- MgCdSSe (P3m1): HSE06@PBE calculated energy band gap 2.53 eV
- LuTaO4 (Pc): PBE calculated energy band gap 3.74 eV
- ordered Sn0.5Ge0.5Sb2Se4 (Cm), ultrathin sheet, thickness 1 layer: HSE06@PBE (remark: doubtful: the step to a band edge, which was taken from another method's bands, may not hold here) calculated energy band gap 0.25 eV
- rhombohedral BiI3 (R-3): LAK calculated energy band gap 2.82 eV [experiment: optical gap = 1.68 eV (UV-Vis)]
- KHg2 (Imma), (100) surface, 7.6 Å film: r²SCAN calculated energy band gap 0.00 eV [experiment: bulk KHg2 (Imma): band gap = 0 eV (a metal, no gap)]
- ordered W0.5Mo0.5S1.5Se0.5 (Cm): HSE06 calculated energy band gap 1.38 eV
- Al2PAs (P3m1), (11-20) surface, 11.8 Å film: HSE06@PBE calculated energy band gap 2.29 eV
- theta-TaN(11-20) slab, t_film = 8.9 Å: WC calculated energy band gap 0.00 eV [experiment: bulk TaN (ε, hexagonal B35): band gap = 0 eV (a metal, no gap)]